DFT results

Q: What does GGA-PBE give for rhombohedral LiNO3 (lithium nitrate) (R-3c, rhombohedral) (remark: without LO-TO splitting)?
A: The top zone-centre optical mode is 1367 1/cm.
As measured, it has a highest zone-centre phonon of 1385 cm⁻¹ (single crystal, polarized Raman spectroscopy).

Task: estimate the HSE06@PBE result for hexagonal K3P (tripotassium phosphide) (P63/mmc, hexagonal) (in the unit cell of K3As).
Answer: calculated minimum direct band gap 0.722 eV

Q: What does MS2 give for monoclinic Ag2CuSn (Pm, monoclinic) (remark: doubtful: it includes the strain energy of another functional's geometry)?
A: The formation energy is 0.0 eV per atom.

Q: What does GGA-PBEsol give for cubic Sc2MnSe4 (Fd-3m, cubic)?
A: The calculated energy gap is 0.3 eV.

Q: What does PET-OMat-S (machine-learned potential) give for hexagonal CaPt5 (P6/mmm, hexagonal) ((11-20) biaxial strain, ε = -2%)?
A: The volume per atom is 18 Å3/atom.

Task: estimate the PET-MAD-S 1.6 (machine-learned potential) result for Al7InN4P4 (Cm) (+3% biaxial strain in the (010) plane, other dimensions held).
Answer: ΔE vs. the undeformed cell 25.34 meV per atom and avg. in-plane stress (+ = tension) 8.239 GPa

Q: What does GGA-PBEsol give for tetragonal FeCo3PdNi3 (P-4m2, tetragonal) (+2.4% [001] uniaxial strain, lateral dimensions fixed)?
A: The average distance from each atom to its closest neighbor is 2.485 Å, the shortest Co nearest-neighbour distance is 2.475 Å and the longest Co–X distance (X = first-shell neighbor) is 2.581 Å.

Q: What does PET-OMat-S (machine-learned potential) give for orthorhombic ordered Zr0.5Ti0.5H (Pmm2, orthorhombic)?
A: The minimum optical phonon frequency ω_min at the Γ point (imaginary modes negative) is 62.44 1/cm.

Task: estimate the GGA-PBE result for hcp lanthanum metal (P63/mmc, hexagonal) (initial structure: hcp).
Answer: volume per atom 38 Å3/atom
Measurements on La (Fm-3m) find a volume of 37.03 Å³/atom (diffraction).

Task: estimate the DFT-LDA result for CdI2-type stannic selenide (under an applied pressure of 3 GPa).
Answer: calculated energy gap 0.2 eV
Measurements on SnSe2 (CdI2 type, P-3m1) at ambient pressure find a band gap of 0.97 eV (single crystal, 300 K, indirect, forbidden transitions, optical absorption edge).

Task: estimate the MS2 result for trigonal Ti2TaCu3 (P3m1, trigonal) (under an applied pressure of 15 GPa).
Answer: DOS within ~0.2 eV of E_F 0.954 states/eV per atom

Q: What does MACE-MPA-0 (machine-learned potential) give for TlGaSeTe (C2)?
A: The incompressibility is 14 GPa.

Task: estimate the GGA-PBEsol result for cubic RuRh (Pm-3m, cubic).
Answer: calculated density 12.24 g/cc, average distance from each atom to its closest neighbor 2.619 Å, a 3.024 Å and closest interatomic contact involving rhodium 2.619 Å

Q: What does PET-OMAD-S (machine-learned potential) give for trigonal ordered Cd0.5Zn0.5Se (P3m1, trigonal)?
A: The stiffness matrix element C44 is 17.62 GPa, the Poisson's ratio (Voigt–Reuss–Hill average) is 0.339, the longitudinal acoustic velocity (polycrystalline average) is 3.848 km s⁻¹, the isotropic aggregate V_S is 1.897 km s⁻¹ and the θ_D from elastic constants is 216.3 K.

Q: What does r²SCAN give for a 2D form of GaTe (gallium monotelluride) (in the unit cell of GaSe)?
A: The calculated energy gap is 1.2 eV.

Q: What does optB88-vdW give for orthorhombic GaAl2As3 (Imm2, orthorhombic) (-3.6% [100] uniaxial strain)?
A: The calculated energy gap is 1.2 eV.

Q: What does GLLB-SC give for trigonal ordered MoSe0.25Te1.75 (P3m1, trigonal)?
A: The directional harmonic mean hole mass ⟨1/m_h*⟩⁻¹ is 1.646 m_0.

Task: estimate the GGA-PBE result for 2H delafossite silver indium oxide ((0001) biaxial strain, ε = -2%).
Answer: calculated energy gap 0.2 eV
Experiment gives AgInO2 (R-3m) an optical gap of 2.1 eV (from a Tauc plot, at an unstated temperature, by diffuse reflectance, on a powder).

Q: What does DFT-LDA give for rhombohedral Bi3SbTe6 (R3m, rhombohedral) ((0001) biaxial strain, ε = -0.5%)?
A: The ΔE vs. the undeformed cell is 0.345 meV per atom and the avg. in-plane stress (+ = tension) is -0.348 GPa.

Task: estimate the GGA-PBEsol result for a sheet of Sb2O2ClBr (+4.8% uniaxial strain in its plane, at right angles to a shortest lattice vector, other dimensions held).
Answer: electron effective mass 0.29 m_0

Task: estimate the PBE+D3(BJ) result for In2Ga2Se3Te (P3m1).
Answer: formation energy -0.4 eV per atom

Task: estimate the GGA-PBEsol result for tetragonal KLaSn2O6 (P4/mmm, tetragonal).
Answer: volume per atom 13 Å3/atom

Q: What does GGA-PBEsol give for trigonal Zr3Mo3C4Si2 (P-3m1, trigonal) (remark: doubtful: it includes the strain energy of another functional's geometry)?
A: The formation energy is -0.5 eV per atom.

Task: estimate the r²SCAN+D4 result for trigonal Bi2Se (P-3m1, trigonal) ((10-10) biaxial strain, ε = +3%) (remark: doubtful).
Answer: DOS within ~0.4 eV of E_F 0.433 states/eV per atom